Relaxed structures from a DFT study of Bi on As's site in BAs (F-43m)

They can include metastable forms and reference structures, such as a clean host or a free molecule. Learned potentials proposed many of the starting structures, and made any amorphous part.

A periodic cell (As26B27Bi), relaxed in r2SCAN:
54
Lattice="-7.1767 0 7.1767 0 7.1767 7.1767 -7.1767 7.1767 0" pbc="T T T"
B -2.389 2.392 0.005
B -4.784 4.786 0.005
B -2.388 0.006 2.39
B -4.781 2.395 2.395
B -7.169 4.785 2.391
B -0.107 2.506 2.5
B -4.672 7.065 2.499
As -3.585 3.59 3.584
As -5.968 5.959 3.607
As -8.393 8.386 3.607
B -4.784 0.005 4.785
B -7.171 2.391 4.784
B -9.566 4.786 4.785
B -4.785 4.783 4.789
B -7.171 7.182 4.785
B -9.568 9.568 4.789
B -4.785 9.567 4.784
As -5.976 3.607 5.958
As -8.37 5.983 5.975
As -3.586 5.983 5.975
As -10.745 8.379 5.958
As -5.977 8.374 5.978
As -8.37 10.766 5.976
B -4.688 2.492 7.077
B -0.091 7.08 7.075
B -7.172 4.787 7.182
B -9.567 7.181 7.181
B -4.781 7.178 7.178
B -7.175 9.57 7.178
B -9.566 11.963 7.181
As -8.39 3.61 8.374
As -10.742 5.962 8.374
As -5.978 5.986 8.369
Bi -13.155 8.374 8.383
As -8.369 8.374 8.368
As -3.588 8.375 8.368
As -10.741 10.788 8.36
As -5.977 10.763 8.367
As -8.39 13.136 8.36
B -9.566 4.785 9.568
B -4.786 4.786 9.567
B -7.176 7.178 9.571
B -9.568 9.565 9.568
As -8.371 5.981 10.761
As -10.739 8.362 10.784
As -5.977 8.374 10.757
As -13.164 10.79 10.783
As -8.371 10.767 10.759
As -10.762 13.159 10.759
B -9.563 7.181 11.966
B -14.349 11.964 11.965
As -8.386 8.371 13.135
As -13.157 13.141 13.133
As -10.763 10.766 13.151

A periodic cell (As63B64Bi), relaxed in r2SCAN:
128
Lattice="-9.5689 0 9.5689 0 9.5689 9.5689 -9.5689 9.5689 0" pbc="T T T"
B -2.391 2.39 0.003
B -4.785 4.783 0.003
B -7.178 7.176 0.002
B -2.394 0.002 2.391
B -4.785 2.393 2.393
B -7.177 4.785 2.393
B -2.41 4.803 2.395
B -9.567 7.175 2.391
B -4.768 7.16 2.394
B -0.114 2.504 2.507
B -7.066 9.458 2.504
As -3.592 3.59 3.592
As -5.979 5.977 3.591
As -8.362 8.342 3.619
As -10.796 10.775 3.62
B -4.786 0.003 4.784
B -7.177 2.392 4.785
B -2.41 2.392 4.803
B -9.566 4.782 4.785
B -4.785 4.785 4.785
B -11.96 7.178 4.785
B -7.177 7.159 4.803
B -2.392 7.177 4.785
B -9.566 9.571 4.786
B -4.768 9.571 4.803
B -7.18 11.958 4.786
B -9.567 14.371 4.804
As -5.979 3.589 5.978
As -8.372 5.98 5.981
As -3.588 5.98 5.981
As -10.764 8.373 5.982
As -5.978 8.371 5.984
As -13.158 10.766 5.982
As -8.374 10.764 5.984
As -10.767 13.159 5.984
B -7.178 0.001 7.176
B -9.567 2.391 7.179
B -4.767 2.394 7.161
B -11.959 4.783 7.179
B -7.174 4.803 7.16
B -2.391 4.785 7.178
B -14.354 7.178 7.178
B -9.567 7.177 7.178
B -4.784 7.177 7.178
B 0.001 7.16 7.161
B -11.96 9.571 7.178
B -7.176 9.568 7.178
B -2.41 9.568 7.16
B -9.57 11.962 7.178
B -4.785 11.96 7.179
B -7.178 14.352 7.178
As -8.36 3.619 8.343
As -15.518 10.774 8.343
As -10.764 5.981 8.374
As -5.977 5.984 8.373
As -13.155 8.373 8.374
As -8.371 8.374 8.374
As -3.591 8.37 8.373
As -10.764 10.766 8.375
As -5.981 10.763 8.375
As -13.153 13.16 8.372
As -8.374 13.156 8.375
As -10.766 15.548 8.372
B -7.062 2.505 9.455
B -0.111 9.458 9.46
B -9.568 4.783 9.571
B -11.961 7.177 9.572
B -7.177 7.176 9.57
B -14.352 9.57 9.572
B -9.57 9.568 9.57
B -4.784 9.568 9.57
B -11.961 11.962 9.57
B -7.177 11.961 9.569
B -14.335 14.372 9.571
B -9.569 14.354 9.569
B -11.978 16.729 9.571
As -10.795 3.618 10.779
As -13.158 5.98 10.767
As -8.375 5.981 10.765
As -15.52 8.343 10.777
As -10.765 8.373 10.768
As -5.982 8.374 10.764
Bi -17.94 10.767 10.765
As -13.156 10.764 10.765
As -8.373 10.764 10.764
As -3.589 10.766 10.765
As -15.52 13.187 10.755
As -10.763 13.155 10.764
As -5.982 13.155 10.767
As -13.156 15.55 10.767
As -8.372 15.549 10.765
As -10.794 17.913 10.756
B -7.179 4.786 11.96
B -9.57 7.176 11.962
B -4.785 7.178 11.96
B -11.962 9.568 11.963
B -7.178 9.569 11.961
B -14.353 11.959 11.959
B -9.569 11.96 11.961
B -11.959 14.352 11.96
As -10.766 5.983 13.161
As -13.155 8.371 13.161
As -8.375 8.373 13.157
As -15.521 10.755 13.186
As -10.763 10.762 13.157
As -5.983 10.767 13.156
As -17.952 13.186 13.187
As -13.155 13.156 13.157
As -8.371 13.155 13.155
As -15.549 15.55 13.157
As -10.764 15.547 13.159
As -13.158 17.942 13.158
B -7.178 7.178 14.352
B -9.569 9.569 14.355
B -11.959 11.96 14.353
B -14.353 14.353 14.353
As -10.766 8.37 15.547
As -10.764 13.156 15.55
As -15.549 17.941 15.548
As -13.156 10.766 15.551
As -8.373 10.765 15.551
As -15.549 13.156 15.55
As -13.157 15.548 15.55
As -17.94 15.551 15.551
As -10.795 10.752 17.912
As -13.157 13.156 17.943
As -15.548 15.547 17.942
As -17.952 17.913 17.914

A periodic cell (As26B27Bi), relaxed in HSE06 with forces of up to 0.18 eV/Å left:
54
Lattice="-7.1767 0 7.1767 0 7.1767 7.1767 -7.1767 7.1767 0" pbc="T T T"
B -2.386 2.391 0.005
B -4.785 4.787 0.005
B -2.387 0.005 2.392
B -4.782 2.392 2.394
B -7.173 4.787 2.391
B -0.095 2.494 2.488
B -4.683 7.078 2.489
As -3.587 3.589 3.584
As -5.966 5.961 3.601
As -8.389 8.388 3.603
B -4.785 0.004 4.788
B -7.172 2.391 4.79
B -9.566 4.786 4.786
B -4.785 4.787 4.788
B -7.17 7.181 4.784
B -9.567 9.566 4.788
B -4.785 9.567 4.784
As -5.969 3.606 5.959
As -8.369 5.984 5.976
As -3.585 5.982 5.978
As -10.748 8.383 5.959
As -5.979 8.374 5.978
As -8.37 10.767 5.976
B -4.698 2.48 7.087
B -0.081 7.092 7.088
B -7.171 4.784 7.181
B -9.569 7.181 7.182
B -4.782 7.179 7.179
B -7.174 9.571 7.179
B -9.566 11.962 7.184
As -8.387 3.608 8.378
As -10.746 5.964 8.377
As -5.978 5.982 8.367
Bi -13.154 8.375 8.381
As -8.369 8.374 8.368
As -3.585 8.374 8.368
As -10.747 10.785 8.355
As -5.978 10.766 8.369
As -8.387 13.141 8.354
B -9.566 4.786 9.568
B -4.785 4.785 9.569
B -7.173 7.178 9.571
B -9.569 9.568 9.567
As -8.369 5.983 10.761
As -10.742 8.362 10.779
As -5.978 8.375 10.761
As -13.167 10.786 10.778
As -8.369 10.764 10.759
As -10.762 13.16 10.759
B -9.567 7.182 11.964
B -14.345 11.963 11.965
As -8.386 8.364 13.136
As -13.162 13.144 13.138
As -10.762 10.765 13.153

A periodic cell (As26B27Bi), relaxed in DD-RSH-CAM with forces of up to 0.13 eV/Å left:
54
Lattice="-7.1767 0 7.1767 0 7.1767 7.1767 -7.1767 7.1767 0" pbc="T T T"
B -2.386 2.391 0.005
B -4.785 4.787 0.005
B -2.386 0.005 2.392
B -4.782 2.392 2.394
B -7.172 4.787 2.391
B -0.099 2.497 2.491
B -4.68 7.074 2.492
As -3.587 3.589 3.584
As -5.966 5.961 3.601
As -8.39 8.388 3.603
B -4.785 0.004 4.788
B -7.172 2.391 4.79
B -9.566 4.786 4.786
B -4.785 4.787 4.788
B -7.17 7.181 4.784
B -9.567 9.566 4.788
B -4.785 9.567 4.785
As -5.97 3.606 5.959
As -8.369 5.984 5.976
As -3.585 5.982 5.978
As -10.748 8.382 5.958
As -5.979 8.374 5.978
As -8.37 10.767 5.976
B -4.695 2.483 7.084
B -0.084 7.09 7.085
B -7.172 4.784 7.181
B -9.569 7.181 7.182
B -4.782 7.179 7.179
B -7.174 9.571 7.179
B -9.566 11.962 7.185
As -8.387 3.609 8.377
As -10.746 5.964 8.376
As -5.978 5.983 8.367
Bi -13.154 8.375 8.381
As -8.369 8.374 8.368
As -3.585 8.374 8.367
As -10.747 10.785 8.355
As -5.978 10.766 8.369
As -8.387 13.141 8.355
B -9.566 4.786 9.568
B -4.785 4.785 9.569
B -7.173 7.178 9.571
B -9.569 9.568 9.567
As -8.369 5.983 10.761
As -10.742 8.362 10.779
As -5.978 8.375 10.76
As -13.166 10.786 10.778
As -8.369 10.764 10.759
As -10.762 13.16 10.759
B -9.567 7.182 11.965
B -14.345 11.963 11.965
As -8.386 8.365 13.135
As -13.162 13.144 13.137
As -10.762 10.765 13.152
